We ran r²SCAN on CaZrAs in P4/nmm and found that its total magnetic moment per atom is 0.00 μB per atom.

When BaCu3Ga5 in P2_1/m, monoclinic is calculated with r²SCAN, the total magnetic moment per atom is 0.00 μB per atom.

We ran r²SCAN on SrW4Ge in P-6m2, hexagonal and found that its total magnetic moment per atom is 0.00 μB per atom.

We ran r²SCAN+rVV10 on YAu3S3 in P63/mmc and found that its total magnetic moment per atom is 0.00 μB per atom.

When Hf2Te in P-3m1, trigonal is calculated with r²SCAN+D4, the total magnetic moment per atom is 0.00 μB per atom.

When CuIn2Ge2N5 in Pmmm, orthorhombic is calculated with r²SCAN (remark: the magnetic order is undecided), the total magnetic moment per atom is 0.00 μB per atom.

We ran r²SCAN on Cd3Be2O5 in Pca21 and found that its total magnetic moment per atom is 0.00 μB per atom.

We ran r²SCAN on ZrTi3CrMn3Fe4 in R3m, rhombohedral and found that its total magnetic moment per atom is 0.87 μB per atom.

We ran r²SCAN on BaClF5 in P21/m and found that its total magnetic moment per atom is 0.00 μB per atom.

We ran r²SCAN+rVV10 on MgNi2Bi in R3m, rhombohedral and found that its total magnetic moment per atom is 0.00 μB per atom.

When Ca2TiF6 in P-3m1, trigonal is calculated with r²SCAN+U (remark: the magnetic order is undecided), the total magnetic moment per atom is 0.00 μB per atom.

We ran r²SCAN+rVV10 on Sc2Zr4O8Se2S in P6_3/mmc, hexagonal and found that its total magnetic moment per atom is 0.00 μB per atom.

When Mg3RuO5 in P-1, triclinic is calculated with r²SCAN, the total magnetic moment per atom is 0.00 μB per atom.

We ran r²SCAN0 on La3Sm2ErTh5O17 in R3m, rhombohedral (remark: 4f moments left out) and found that its total magnetic moment per atom is 0.07 μB per atom.

We ran r²SCAN on Ba2GaSe3 in Pma2, orthorhombic and found that its total magnetic moment per atom is 0.00 μB per atom.

We ran HSE06+D3 on trippkeite CuAs2O4 (remark: the magnetic order is undecided) and found that its total magnetic moment per atom is 0.14 μB per atom. Experiment gives CuAs2O4 (P42/mbc) a saturation moment per atom of 0.15 μB (tetragonal trippkeite (schafarzikite type), 1.85 K, SQUID magnetization).

We ran r²SCAN on LuMn4Si3N in Cmcm, orthorhombic and found that its total magnetic moment per atom is 1.13 μB per atom.

We ran r²SCAN+rVV10 on Zr2SiSe6 in P2_1/m, monoclinic and found that its total magnetic moment per atom is 0.00 μB per atom.

We ran r²SCAN on Mo9Ge in P4/mmm and found that its total magnetic moment per atom is 0.00 μB per atom.

We ran r²SCAN on Ti2CrSn4 in P-1 and found that its total magnetic moment per atom is 0.01 μB per atom.

When DyMn2Si2 in I4/mmm, tetragonal is calculated with r²SCAN (remark: 4f moments left out), the total magnetic moment per atom is 0.00 μB per atom. Experiment gives it a saturation moment per atom of 1.31 μB (ThCr2Si2 type, powder, 4.2 K, at 20 kOe, Faraday method).

When BaU2O6 in Pnma, orthorhombic is calculated with r²SCAN+U, the total magnetic moment per atom is 0.00 μB per atom.

We ran r²SCAN+U on CuMgCoO3 in P4/nmm, tetragonal and found that its total magnetic moment per atom is 0.33 μB per atom.

When NiVF4 in P2/c, monoclinic is calculated with r²SCAN+U, the total magnetic moment per atom is 0.00 μB per atom.